G0W0@HSE06 predicts that paraelectric SbSI (space group Pnma) (on the r2SCAN+rVV10 structure) has a calculated band gap of 2.6 eV. When SbSI (Pnma) is measured, the optical gap is 1.95 eV (paraelectric, 300 K, optical absorption edge).
HSE06 gives triclinic NbI₅ (space group P-1, no. 2) a calculated band gap of 1.7 eV. Measurements on NbI5 (phase not stated) find a band gap of 1.0 eV.
r²SCAN gives rock salt PbSe (space group Fm-3m, no. 225) a calculated band gap of 0.7 eV. Measurements on it find a band gap of 0.27 eV (approximate).
G0W0@PBE predicts that beta-RuP4 (space group P-1) (on the r2SCAN structure) has a calculated band gap of 1.5 eV. In the lab, it shows a band gap of 0.64 eV (h, triclinic, powder, 400 to 550 K, thermal gap, twice the resistivity activation energy, resistivity vs temperature).
r²SCANh predicts that rhombohedral perovskite CsGeI₃ (on the r2SCAN+rVV10 structure) has a calculated band gap of 1.1 eV. Measurements on it find a band gap of 1.6 eV.
revPBE+D3 predicts that orthorhombic Rb₂AgVS₄ (space group Fddd, no. 70) has a calculated band gap of 1.4 eV.
HLE17 predicts that orthorhombic Ba₂In₂Se₅ (space group Pbca, no. 61) (on the r2SCAN+rVV10 structure) has a calculated band gap of 2.0 eV.
r²SCAN+D3 gives orthorhombic SiSe2 (space group Ibam) a calculated band gap of 2.1 eV. In the lab, SiSe2 (phase not stated) shows a band gap of 2.4 eV.
r²SCANh predicts that monoclinic KSb (space group P2₁/c, no. 14) has a calculated band gap of 1.4 eV. Experimentally, KSb (P21/c) has a band gap of 0.9 eV.
PBEsol with its own U and V predicts that Cr2O3 (space group R-3c) (on the r2SCAN+U structure) has a calculated band gap of 4.2 eV. Experiment gives it a band gap of 3.5 eV (eskolaite).
B3LYP predicts that orthorhombic ZnGeN₂ (space group Pna2₁, no. 33) has a calculated band gap of 3.4 eV. In the lab, it shows a band gap of 3.4 eV (direct).
G0W0@r²SCAN gives monoclinic BaAl₄Se₇ (space group Pc, no. 7) (on the r2SCAN+rVV10 structure) a calculated band gap of 4.2 eV.
HSE06 predicts that orthorhombic SrHfO₃ (space group Pnma, no. 62) has a calculated band gap of 5.9 eV. In experiments on SrHfO3 (Pnma), the band gap is 6.1 eV (film, spectroscopic ellipsometry).
G0W0@HSE06 predicts that monoclinic Pb₂O₃ (space group P2₁/c, no. 14) (on the r2SCAN structure) has a calculated band gap of 2.5 eV.
LC-ωPBE gives cubic BP (on the r2SCAN structure) a calculated band gap of 6.5 eV. When BP (F-43m) is measured, the band gap is 2.0 eV (298 K).
r²SCAN0 gives NaBa4Sb3O12 (space group Im-3m) a calculated band gap of 5.1 eV.
HSE06 predicts that wurtzite ZnS has a calculated band gap of 3.4 eV. In the lab, ZnS (P63mc) shows a band gap of 3.91 eV (2H, 2 K, gap at Gamma).
QSGW with the vertex predicts that In2BP3O12 (space group P63/m) (on the r2SCAN structure) has a calculated band gap of 8.6 eV.
QSGW predicts that orthorhombic Cs₂HgSe₂ (space group Pbam, no. 55) (on the r2SCAN+rVV10 structure) has a calculated band gap of 4.4 eV. Experimentally, it has an optical gap of 3.0 eV (at an unstated temperature, by diffuse reflectance, on a powder).
PBE gives monoclinic Hg₃Se₂Br₂ (space group C2/m, no. 12) a calculated band gap of 1.5 eV. Experimentally, it has a band gap of 2.22 eV (direct).
PBE predicts that triclinic AgPd(IO₃)₃ (space group P-1, no. 2) (remark: it relaxed far from the starting structure) has a calculated band gap of 1.5 eV.
r²SCANh gives In(OH)3 (space group R-3) a calculated band gap of 4.5 eV. Experiment gives In(OH)3 (Im-3) a band gap of 5.15 eV.
HSE06+D3 predicts that tetragonal Tl₂CdSnSe₄ (space group I-42m, no. 121) has a calculated band gap of 0.9 eV. In the lab, it shows a band gap of 1.39 eV (optical).
TASK gives cubic Sc2O3 (space group Ia-3) (on the r2SCAN structure) a calculated band gap of 5.1 eV. Experimentally, it has a band gap of 6.0 eV (cubic).